Formula, Space group, Case, experiment, Method, Remark, Result
GeSi2N4, #6, "neutral germanium vacancy (VGe) (site 2 of 2), cell size N_atoms = 28", -, DFT-PBEsol, -, net spin moment of the cell 3.999 μB
TiSnTe4, P3m1, -, -, PBE+D3(BJ), -, lattice constant a 3.917 Å; lattice constant c 12.87 Å
ScAgGe, #189, -, -, revTPSS, -, density of states within about 0.4 eV of the Fermi level 0.235 states/eV per atom
WMo3S3Se5, P3m1, "neutral Se-on-Mo antisite (site 1 of 3), 36-atom cell", -, PBE+D3(BJ), doubtful, net spin moment of the cell 0.240 μB; largest spin moment on one atom 0.086 μB
Ga5AlP6, #6, "neutral gallium vacancy (VGa) (site 4 of 5), 24-atom supercell, referenced to the pure elements", -, MACE-MPA-0 (machine-learned potential), -, defect formation energy 2.83 eV
ordered MoS0.75SeTe0.25, #156, "neutral molybdenum vacancy (VMo) (site 2 of 4), cell size N_atoms = 48", -, DFT-HSE06, -, largest spin moment on one atom 0.243 μB
TaVNbN3, #143, -, -, DFT-PBEsol, -, energy of formation -1.29 eV per atom
stannite-type copper cadmium tin selenide, -, "neutral selenium vacancy (VSe), cell size N_atoms = 32", -, DFT-PBEsol, -, mean outward shift of the defect site's first shell of neighbours 0.427 Å; largest shift of a host atom 1.062 Å
ordered Hf0.25Zr0.5Ti0.25N, #160, "neutral titanium vacancy (VTi), cell size N_atoms = 32", -, DFT-PBE, -, density of states within about 0.4 eV of the Fermi level 0.293 states/eV per atom
Si6CGe5, #8, "substitutional tin impurity at the silicon site (SnSi) (site 3 of 6), 1 in every 18 substituted", -, PET-OMat-S (machine-learned potential), -, substitution energy 0.49 eV
Na2Te (sodium telluride), #225, -, -, SCAN, -, computed widest gap near the Fermi level 2.650 eV; computed gap between filled and empty levels 2.650 eV
ScAlGa2S6, #146, -, -, PET-OMat-S (machine-learned potential), -, volume 19.2 Å³ per atom
Hf2Zr2CN3, C2/m, -, -, DFT-r2SCAN, -, density of states within about 0.4 eV of the Fermi level 0.272 states/eV per atom
α-tin monoxide, -, "2D form, 2-layer-thick film", "SnO (P4/nmm): ionisation energy = 4.65 eV (film, p-type, measured in air, photoelectron spectroscopy in air)", r²SCAN+rVV10, -, ionization potential 4.70 eV
(11-20) CoCu surface, #187, 6.1 Å slab, -, DFT-PBE, -, net moment 0.84 μB per atom
InAs (indium arsenide), -, "thin (110)-oriented layer, roughly 11 Å in thickness, outermost As sites occupied by Sb", -, DFT-PBEsol, -, ionization potential 4.49 eV
Pb2ZnO3, #99, -, -, rev-vdW-DF2, doubtful, lattice constant c 13.41 Å
Co2PBr, #187, -, -, DFT-PBE, -, bulk modulus 110 GPa
(10-10) wurtzite aluminum phosphide surface, #186, 6.6 Å slab, -, PBE+D3, -, ionization potential 5.73 eV
fluorite calcium fluoride, -, -, "volume = 13.50 Å³/atom (100 K, diffraction)", DFT-PBE, -, volume 14.0 Å³ per atom
β-silicon nitride, -, "substitutional carbon impurity at the nitrogen site (CN) (site 1 of 2), 1 in every 24 substituted", -, SevenNet-l3i5 (machine-learned potential), -, substitution energy 3.70 eV
HfSnGe2O8, Cmm2, "neutral O vacancy (site 4 of 4), 24-atom cell, from the pure elements", -, MACE-MPA-0 (machine-learned potential), -, defect formation energy 3.86 eV
GeSi11, #8, "neutral silicon vacancy (VSi) (site 9 of 11), cell size N_atoms = 36", -, DFT-r2SCAN, doubtful, net spin moment of the cell 0.500 μB; largest spin moment on one atom 0.138 μB
Ga2Al2SiO8, C2/m, -, -, MACE-MPA-0+D3(BJ) (machine-learned potential), -, lowest optical phonon at the zone centre (negative if imaginary) 111.2 cm⁻¹
(11-20) HfGa surface, #187, 7.8 Å slab, -, DFT-PBE, -, work function 3.18 eV
CaZrCo4Si4, #12, -, -, DFT-PBE, -, density of states within about 0.4 eV of the Fermi level 0.560 states/eV per atom
NbWS2Se2, P-6m2, "Sb substituting for Se, 1 in 8", -, SevenNet-l3i5 (machine-learned potential), doubtful: it includes the strain energy of another functional's geometry, substitution energy 1.41 eV
ordered Sn0.5Si0.25Ge0.25O2, #71, -, -, DFT-PBE, -, mean distance from Si to its 6 nearest neighbours 1.847 Å
BaS (barium sulfide), -, "thin (110)-oriented layer, roughly 11 Å in thickness, outermost Ba sites occupied by Pb", -, HSE06@PBE, -, ionization potential 5.72 eV
(11-20) RhCo surface, #187, 9.2 Å slab, -, DFT-PBEsol, -, mean distance to the nearest neighbour 2.467 Å; distance between the film's outermost nuclei 7.871 Å; shortest distance between two atoms 2.379 Å
(010) SnGe2C3 surface, #44, H-terminated 5.0 Å slab, -, DFT-r2SCAN, -, electron affinity 1.65 eV
Ti2CO, R-3m, -, -, DFT-PBEsol, -, bulk modulus 244 GPa